DFT results

crystal	space group	system	experiment	functional	calculated widest gap near the Fermi level [eV]	calculated gap between filled and empty levels [eV]
MgTe	F-43m	Ge substituting for Mg, 1 in 27	undoped MgTe (F-43m): band gap 3.5 eV (quoted in the Experimental column of Table 1)	HSE06 hybrid DFT	2.111	2.111